Calculations on rhombohedral sodium uranium fluoride (NaUF6) [R-3] with PBEsol yield a density of 5.229 g/cm³, a mean distance to the nearest neighbour of 2.149 Å, a lattice constant a of 7.300 Å, a lattice constant c of 7.741 Å and a mean distance from the Na site to its 12 nearest neighbours of 2.874 Å. In the lab, NaUF6 (R-3) shows a = 5.41, c = 15.746 Å (single crystal, 100 K, single-crystal X-ray diffraction). Calculations on monoclinic Sr4GeSeBr2 [P2/m] with r²SCAN yield a density of 4.070 g/cm³, a mean distance to the nearest neighbour of 3.124 Å, a lattice constant a of 7.900 Å, a lattice constant b of 4.592 Å, a lattice constant c of 7.901 Å and a β of the conventional cell of 109.6 °.